Pb3GeO8 in No. 115 | PET-OMAD-S (machine-learned potential) | lowest q = 0 optical phonon frequency ν_opt (minus sign if imaginary): -132.8 cm⁻¹
CsRbThSrS4 in No. 10 | PBEsol | bulk modulus B: 39 GPa
Ga7N3Sb4 in No. 146 | HSE06 | calculated band gap: 0.55 eV
CuAu-ordered copper aluminium disulphide | PBEsol | direction-averaged optical dielectric constant: 6.831 | static refractive index n(0) averaged over directions: 2.614 [experiment: CuAlS2 (chalcopyrite, I-42d): refractive index 2.4]
half-Heusler ZrIrSb, -3.6% biaxial (001) strain at constant perpendicular cell length | HSE03 | calculated direct gap E_g,dir: 2.838 eV [experiment: unstrained ZrIrSb (F-43m): smallest direct gap 1.9 eV (powder, diffuse reflectance)]
Pb2SeS in No. 12 | PET-OMat-S (machine-learned potential) | formation energy: -0.55 eV atom⁻¹
In4AlSb5 in I-4 | r2SCAN (remark: without LO-TO splitting) | top zone-centre optical mode: 293 cm⁻¹
TiWSe2Te2 in P-6m2 | HSE06 (remark: doubtful: it includes the strain energy of another functional's geometry) | formation energy: -0.57 eV atom⁻¹